DFT results

We ran hybrid DFT (HSE06) on In₄SrBa₃P₄ (I4mm) and found that its computed energy gap is 0.00 eV.
When the neutral Pb self-interstitial (Pbᵢ) in PbTi₂Ba₃O₉ (Amm2) (30-atom supercell) is calculated with DFT (r2SCAN), the largest displacement magnitude among host-lattice atoms is 0.731 Å.
We ran DFT-PBEsol on NiPt₃La₂Si₄ (P4̄m2) and found that its density of states within about 0.4 eV of the Fermi energy is 0.548 states/eV per atom.
When Ir8AgPtCu2 (Imm2) is calculated with DFT (r2SCAN), the density of states within about 0.4 eV of the Fermi energy is 1.161 states/eV per atom and the enthalpy of mixing ΔH_mix from the Amm2 end members Ir₄AgCu and Ir₄PtCu is -0.040 meV atom⁻¹.
We ran DFT (LDA) on a neutral missing Pt atom (VPt) (next to 4 Ga and 8 Pt) in GaPt₆Ta (P4/mmm) (32-atom supercell) and found that its density of states within about 0.4 eV of the Fermi energy is 0.350 states/eV per atom.
When the (100) surface of CaPdPtGe2 (I-4m2) (4.3 Å film) is calculated with optB88-vdW, the density of states within about 0.2 eV of the Fermi energy is 0.670 states/eV per atom.
When the FeRbO₆I(112̄0) surface (P312) (10.1-Å-thick slab) is calculated with r2SCAN+rVV10 (remark: doubtful: the run may have ended in a false, metastable or unconverged electronic or spin state), the electron affinity χ is 6.07 eV.
We ran rVV10 on a two-dimensional (2D) nanosheet of VZrHfS₆ (Cm) (2 ML) and found that its workfunction is 6.09 eV.
We ran DFT-PBEsol on a neutral missing Ta atom (VTa) (site 1 of 2) in TaTiCrC₃ (Cm) (24-atom supercell) and found that its average outward displacement of the defect's nearest neighbors is -0.011 Å and its largest displacement magnitude among host-lattice atoms is 0.219 Å.
When the neutral C self-interstitial (Cᵢ) in Y₅C (R3̄m) (24-atom supercell) is calculated with DFT-PBEsol, the density of states within about 0.4 eV of the Fermi energy is 1.126 states/eV per atom.
When ScNaK₂F₆ (I4/m) is calculated with hybrid DFT (HSE06), the computed energy gap is 9.15 eV.
We ran r2SCAN+SOC on SnAg₃Se₄ (I4̄2m) and found that its density of states within about 0.4 eV of the Fermi energy is 0.535 states/eV per atom.
When a neutral missing S atom (VS) (site 2 of 5) in Pb₇S₅SeTe (Imm2) (28-atom simulation cell, with respect to the elemental phases) is calculated with r2SCAN+SOC (remark: doubtful: it includes the strain energy of another functional's geometry), the defect formation energy is 2.18 eV.
We ran DFT (r2SCAN) on a neutral Ni vacancy (next to 8 Al and 4 Ni) in TiPtNi3Al5 (P1) (30-atom cell) and found that its average outward displacement of the defect's nearest neighbors is -0.017 Å and its largest displacement magnitude among host-lattice atoms is 0.144 Å.
We ran DFT (r2SCAN) on Yb3Si5 (P31m) (remark: doubtful) and found that its length of lattice vector a is 6.651 Å and its c lattice constant is 4.121 Å.
When CdZn₃Mn₃Sc₂ (Cm) is calculated with DFT-PBEsol (remark: doubtful: the cell and its end members may not have kept one structure), the enthalpy of mixing ΔH_mix from the Fmmm end members Sc₂Mn₃Zn₄ and Sc₂Mn₃Cd₄ is 8.679 meV atom⁻¹.
We ran HISS+SOC on NbScO₄ (C2/m) and found that its computed energy gap is 5.70 eV. Experiment gives NbScO4 (monoclinic wolframite-type, P2/c) a band gap of 4.8 eV (powder, UV-vis diffuse reflectance).
When a neutral missing N atom (VN) in Hf₂CN (R3m) (28-atom simulation cell, with respect to the elemental phases) is calculated with r2SCAN+SOC (remark: doubtful: it includes the strain energy of another functional's geometry), the defect formation energy is 4.55 eV.
We ran rVV10 on a two-dimensional (2D) nanosheet of HBiSe₂O₆ (Cmc2₁) (3 ML) and found that its cleavage energy Ecl is 0.23 J/m2.
When a neutral missing N atom (VN) (next to 1 Hf and 5 Ti) in NbTi₄HfN₆ (Pm) (24-atom simulation cell, with respect to the elemental phases) is calculated with PET-MAD-S 1.6 (machine-learned potential), the defect formation energy is 2.79 eV.
We ran DFT-PBEsol on a neutral missing Ca atom (VCa) in TlCa₃N (Pm3̄m) (40-atom simulation cell, with respect to the elemental phases) and found that its defect formation energy is 2.82 eV.
When the (110) surface of BaCuAs (I41md) (7.8 Å film) is calculated with HISS, the electron affinity χ is 2.64 eV.
When the Zn₂Cd₂MgS₅(010) surface (Cm) (3.9-Å-thick slab) is calculated with DFT (r2SCAN), the VBM depth below vacuum is 6.42 eV.
When the (100) surface of Pd8CuIn2 (C2/m) (13.3 Å film) is calculated with DFT (r2SCAN), the workfunction is 4.45 eV.
When BaSr3Zn3F14 (P31m) is calculated with hybrid DFT (HSE06) (remark: doubtful: it includes the strain energy of another functional's geometry), the enthalpy of mixing ΔH_mix from the P6̄2m end members Sr₄Zn₃F₁₄ and Ba₄Zn₃F₁₄ is 13.64 meV atom⁻¹.
When AuPtRh₂Mg₄ (R3̄m) is calculated with MACE-MPA-0 (machine-learned potential), the softest optical mode frequency at q = 0 (negative if unstable) is 72.94 cm^-1.
When the CuNi(101̄1) surface (R3̄m) (8.5-Å-thick slab) is calculated with hybrid DFT (HSE06), the density of states within about 0.2 eV of the Fermi energy is 0.264 states/eV per atom, the electron spin polarization in an energy window around EF is -14.37 % and the max. atomic spin moment ms is 0.988 μB.
We ran hybrid DFT (HSE06) on the BiLa₆Se₅(010) surface (C2/m) (13.0-Å-thick slab) and found that its density of states within about 0.2 eV of the Fermi energy is 0.347 states/eV per atom.
When a neutral S vacancy in BaAl2S4 (P4/nbm) (28-atom cell, from the pure elements) is calculated with DFT (r2SCAN), the defect formation energy is 3.99 eV.
When Nb-site Cd (CdNb) in NbAs (I4₁md) (1/18 substitution) is calculated with DFT (r2SCAN) (remark: doubtful), the substitutional energy is 3.39 eV.
When the (101) surface of CsCuF3 (P4/mbm) (8.4 Å film) is calculated with DFT (r2SCAN), the surface energy γ is 0.38 J/m2.
We ran PET-OMat-S (machine-learned potential) on In₆Au₂AgNi₃Pd₃ (R3) and found that its modulus of rigidity (Hill average) is 28.80 GPa, its modulus of elasticity (Hill average) is 78.83 GPa, its highest Γ-point phonon frequency of the simulation cell is 226.7 cm^-1, its enthalpy of mixing ΔH_mix from the P3m1 end members PdNiAuIn₂ and PdNiAgIn₂ is 0.923 meV atom⁻¹, its Poisson's ratio (Voigt–Reuss–Hill average) is 0.369 and its polycrystalline longitudinal sound velocity is 3.719 km s⁻¹.